Calculated properties

At the Boltzmann equation in PET-MAD, on a structure that the potential relaxed and DFT didn't level, Cu2ZnGeTe4 (space group I-42m, #121) (temperature: 300) shows a wave-like tunneling fraction of κL at room temperature from the Boltzmann transport equation with a machine learning potential of 0.78 %, a relative contribution of four-phonon processes to the scattering of heat-carrying modes at room temperature, from the Boltzmann transport equation with a machine-learned potential of 17.6 %, a phonon mean free path at 50% cumulative lattice thermal conductivity at room temperature (BTE, machine-learning potential) of 163.7 nm, a κph(300 K) along a from Boltzmann transport with a machine-learned force field of 11.26 W/(m·K), a κph,b (300 K, MLIP + BTE) of 11.26 W/(m·K) and a κph ∥ c (300 K, BTE, ML potential) of 10.69 W/(m·K). In experiments on it, the thermal conductivity is 3.8 W/(m K) (295 K, less the electrons' part, room-temperature lattice conductivity).

According to r2SCAN meta-GGA, CaPdBi2 (space group P4/nmm, #129) has a bandwidth of hyperbolic dispersion of 0.00 eV, a CIELAB chroma C*ab of 26, a lightness L* of 84, an a* (CIE 1976 L*a*b*) of -2, a CIE b* of 26 and a lowest plasma energy ħω_p over all polarisations of 2.24 eV.

At the HSE06+D3 level, SbAsTe3 (space group R3m, #160) shows a volume per atom of 28 A^3/atom.

According to vdW-DF-cx, Y3Te2S (space group P-3m1, #164) has a calculated electronic band gap of 0.0 eV.

At the r2SCAN meta-GGA level, the (201) surface of CaY2Te4 (space group C2/m) shows a specific surface energy of 0.3 J/m^2.

At the HSE06 hybrid DFT level, AgCdGaTe3 (space group Cm, #8) shows a calculated Eg^dir of 0.70 eV, a ρ_calc of 5.74 g/cm³ and an energy above the convex hull of competing phases of 22 meV atom⁻¹.

At the r2SCAN+rVV10 level, Cs2Pd2Sn (space group R-3m, #166) shows a calculated electronic band gap of 0.0 eV.

According to HSE06+D3, CuIn3Sb2Te2 (space group P-4m2, #115) has a calculated Eg^dir of 0.72 eV, a calculated energy gap including spin-orbit interaction of 0.48 eV, a ρ_calc of 6.04 g/cm³ and an energy above the convex hull of competing phases of 14 meV atom⁻¹.

At the GGA-PBEsol level, Fe3Ir5 (space group Cmmm, #65) shows a phonon-limited current spin polarization P, maximized over direction of 0.00 %, an absolute value of the average spin polarisation of the phonon-limited current of 0.00 % and a phonon-limited resistivity along the most conductive direction at room temperature of 42.78 μΩ cm.

According to r2SCAN meta-GGA, the (010) Mg2In6Sn surface (space group P-1, #2) has a work function of 4.1 eV.

According to r2SCAN meta-GGA, Hf2NiGa3 (space group Cm) has a shear modulus μ of 76 GPa and an E-modulus of 194 GPa.

According to G0W0@r2SCAN, with spin-orbit coupling where it matters, averaged at 300 K, over all directions, MgZnS2 (space group I-42d) has an average hole effective mass (G0W0) of 1.201 m0.

According to strained cells' stresses (r2SCAN), MgZnTe2 (space group P-4m2, #115) has a longitudinal elastic modulus (AMSET input) of 67 GPa.

According to r2SCAN+rVV10, RbCd4As3 (space group R-3m, #166) has a volume per atom of 27 A^3/atom. Measurements on RbCd4As3 (R-3m) find a volume of 26.70 Å³/atom (200 K, diffraction).

According to r2SCAN meta-GGA, Pr2GeAs (space group Cmcm, #63) has a ρ_calc of 6.51 g/cm³, an energy above the convex hull of competing phases of 10 meV atom⁻¹ and a D(EF) of 0.37 per eV per atom.

At the r2SCAN meta-GGA level, CuBeGaSe3 (space group I-42d, #122) (temperature: 300) shows a lattice thermal conductivity along the c axis at room temperature (BTE, r2SCAN) of 7.31 W/(m·K).